We ran rev-vdW-DF2 on InSbSe3 (R3m, #160) and found that its magnetization M is 0.0 μB/atom.

When CuReO4 (C2, #5) is calculated with r2SCAN meta-GGA, the magnetization M is 0.0 μB/atom.

We ran r2SCAN meta-GGA on TaOsGe (Pnma, #62) and found that its ΔEf is -0.2 eV per atom.

When Ba2LaOsO6 (C2/m, #12) is calculated with r2SCAN meta-GGA, the volume is 16 Å3/atom.

We ran GGA-PBEsol on YbOBr (Pmmn, #59) and found that its PBEsol bandgap without the f bands for the valence state in the Hubbard-I approximation is 4.2 eV.

We ran r2SCAN+D4 on S2O3F4 (P1, #1) and found that its computed Eg (direct) is 4.22 eV.

We ran r2SCAN meta-GGA on In3PH2Te3 (P1) and found that its volume is 31 Å3/atom.

We ran GW (G0W0@r2SCAN) on Be(OH)2 (C2, #5) (start: r²SCAN) and found that its computed band-gap energy is 9.1 eV.

When BaMnSi2O6 (C2/c) is calculated with r2SCAN+U, the magnetization M is 0.0 μB/atom.

We ran HSE06 hybrid DFT on HgHfS2 (R-3m) and found that its computed Eg (direct) is 0.59 eV.

We ran r2SCAN+D4 on HgI2 (C2/m, #12) and found that its volume is 41 Å3/atom. In the lab, HgI2 (P42/nmc) shows a volume of 39.46 Å³/atom (diffraction).

When WCrReP (I-42m, #121) is calculated with r2SCAN meta-GGA, the magnetization M is 0.0 μB/atom.

When PdGeS (P213, #198) is calculated with r2SCAN+rVV10, the computed band-gap energy is 0.4 eV.

We ran a learned potential on NaYCu2O4 (P4/mmm, #123) (pair: Na Y) and found that its lowest two-atom swap energy from a machine-learned potential is 0.86 eV and its ΔE of the lowest-energy competing ordering in a small cell (machine-learning potential) is 8 meV per atom.

When Ti5Sn2S12 (C2/m, #12) is calculated with r2SCAN+rVV10, the ΔEf is -1.2 eV per atom.

We ran PBEsol+DMFT at 600 K with a fixed double counting, paramagnetic on CoNi (P-6m2, #187) (double counting: fixed, kelvin: 600) and found that its energy gap from paramagnetic DMFT is 0.0 eV, its effective mass enhancement from dynamical mean-field theory is 2.2, its DMFT-calculated electronic heat capacity coefficient per f.u. is 37.3 mJ/(mol K²), its largest long-time local moment (z component, paramagnetic DMFT) is 0.9 μB and its largest single-axis instantaneous local moment from dynamical mean-field theory is 1.66 μB.